- BaMgS2O8 (space group R-3): SCAN+rVV10 cell volume per atom 12.3 Å3/atom
- Cs3PS3 (space group No. 160): MS0 computed band-gap energy 3.10 eV
- MoSi2 (space group No. 123): hybrid DFT (HSE06) (remark: doubtful: it includes the strain energy of another functional's geometry) E_form 0.24 eV/atom; vs experiment: MoSi2 (I4/mmm): formation enthalpy -137.1 kJ/mol (298 K, combustion calorimetry)
- TaAsO5 (space group No. 129), -3.6% uniaxial strain along [110], other dimensions held: DFT (r2SCAN) (remark: doubtful: two programs disagree under PBEsol) maximum distance from O to its first-shell neighbors 2.134 Å
- V3TaN (space group Pm-3m): hybrid DFT (HSE06) E_form -0.53 eV/atom
- Sc2TiRh3 (space group No. 123): DFT (PBEsol) cell volume per atom 15.6 Å3/atom
- BaGeAs2O8 (space group No. 12): DFT (r2SCAN) maximum distance from Ge to its first-shell neighbors 1.899 Å
- Pd2AgSn2 (space group No. 164): DFT (r2SCAN) basal-plane resistivity due to electron-phonon scattering at 300 K 10.28 μΩ-cm, ρ_c (phonon-limited, 300 K) 10.98 μΩ-cm, electron-phonon mass enhancement parameter λ 0.284, mean free path of electrons at 300 K 14.99 nm
- NbCu5 (space group No. 65): MACE-MPA-0 (machine-learned potential) (remark: without LO-TO splitting) ω_max(Γ) 231 1/cm
- stannite Cu2HgSnS4, -1% uniaxial strain along [110]: DFT (PBEsol) (remark: without LO-TO splitting) ω_max(Γ) 339 1/cm
- La4Mg3Ga (space group R-3m), +1.5% uniaxial strain along [1-100]: DFT (r2SCAN) lattice parameter a 5.590 Å, unit-cell edge length c 27.16 Å, density ρ 4.785 g cm⁻³, mean NN distance 3.310 Å, shortest Mg nearest-neighbour distance 3.305 Å, maximum distance from Mg to its first-shell neighbors 4.065 Å
- Ni2InSn (space group No. 187): hybrid DFT (HSE06) computed band-gap energy 0.00 eV
- TiPdPtAu (space group No. 119): DFT (PBEsol) electronic DOS in a window of about ±0.2 eV centered on the Fermi energy 0.392 states/eV per atom, mean carrier speed at the Fermi energy 4.811 10⁵ m/s, VRH shear modulus G 88.15 GPa, VRH Young's modulus 233.0 GPa, elastic stiffness constant C11 282.1 GPa, elastic stiffness constant C12 189.2 GPa
- BaMn2SbAs (space group No. 107): DFT (r2SCAN) (remark: not the ground state; doubtful: it relaxed to a cell whose proportions differ from the given one's by over 8%) E_form -0.73 eV/atom
- WMo2 (space group No. 123): DFT (PBEsol) bulk resistivity at room temperature 6.1 μΩ-cm
- Bi3S3O2 (space group No. 139), -3% uniaxial strain along [100]: HSE06+D3(BJ) cell volume per atom 19.6 Å3/atom; vs experiment: unstrained Bi3S3O2 (I4/mmm): volume 20.31 Å³/atom (diffraction)